Simulation summary

formula	symmetry	case	theory	remark	cell volume per atom [Å3/atom]	measured
intermetallic CoNiAl2	P4/mmm, no. 123	-3.6% isotropic strain within the (110) plane	DFT-PBE	-	12	-
L10 CuNi	P4/mmm	-	DFT (r2SCAN)	-	11	-
cristobalite-type boron arsenate	-	-	PET-OMAD-S+D3(BJ) (machine-learned potential)	-	11	volume 11.26 Å³/atom (diffraction)
tungsten titanium oxide WTiO4	Cmmm, no. 65	uniaxial strain ∥ [010]: +2.4%	DFT-PBE	-	11	-
L10 ZnPd	P4/mmm, no. 123	-	DFT-PBE	-	14	volume 14.06 Å³/atom (diffraction)
SnSi2O6	C222, no. 21	pressurized to 12 GPa	rigid-ion Morse (force field)	-	11	-
indium gallium aluminum phosphide InGa2AlP4	R3m, no. 160	-	MACE-MPA-0 (machine-learned potential)	-	22	-
SrFeSO2	P4/mmm, no. 123	-	PET-OMat-S (machine-learned potential)	-	15	-
Ca2ScTe3F	I4mm	at 3 GPa	SevenNet-l3i5 (machine-learned potential)	-	29	-
GaTaS2Se2	Pm, no. 6	-	PBE+D3(BJ)	-	22	-
molybdenum vanadium boride MoVB2	I41md, no. 109	-	SevenNet-0 (machine-learned potential)	-	10	-
cesium tin(IV) iodide	Fm-3m, no. 225	uniaxial strain ∥ [111]: +1%	WC	-	41	unstrained Cs2SnI6 (Fm-3m): volume 43.67 Å³/atom (293 K, diffraction)
ordered GeSe0.5Te0.5	R-3m, no. 166	-	MS2	-	23	-
vanadium(III) oxyfluoride	R-3m, no. 166	-	DFT-PBEsol	-	9	-
hafnium tantalum zirconium silicide HfTa2ZrSi4	Pmm2, no. 25	+3% isotropic strain within the (001) plane	DFT (LDA)	-	17	-
cadmium lead selenide Cd5PbSe6	P-3m1, no. 164	-	PET-OMAD-S (machine-learned potential)	-	23	-
ordered MoS0.5Se1.5	P-3m1, no. 164	-1.6% isotropic strain within the (0001) plane	GFN1-xTB (tight binding)	doubtful: it relaxed to a cell whose proportions differ from the given one's by over 8%	19	-
indium aluminum phosphide InAl2P3	Pmm2, no. 25	-	DFT-PBE	-	23	-
lead titanium molybdenum oxide Pb2TiMoO6	I4/m, no. 87	-	DFT (LDA)	-	12	-
CuGaO2	P4mm	-	DFT (LDA)	-	11	CuGaO2 (R-3m): volume 11.32 Å³/atom (diffraction)
cadmium antimonide Cd3Sb2	Pn-3m, no. 224	-	DFT (r2SCAN)	-	31	-
Ge3Si3C	Cm, no. 8	-	DFT-PBEsol	-	18	-
scandium bismuth aluminum oxide ScBiAl2O6	R3, no. 146	uniaxial strain ∥ [0001]: +1.6%	MACE-MPA-0 (machine-learned potential)	-	11	-
ordered Ga0.8Al0.2As	I-4, no. 82	-	GFN1-xTB (tight binding)	-	24	-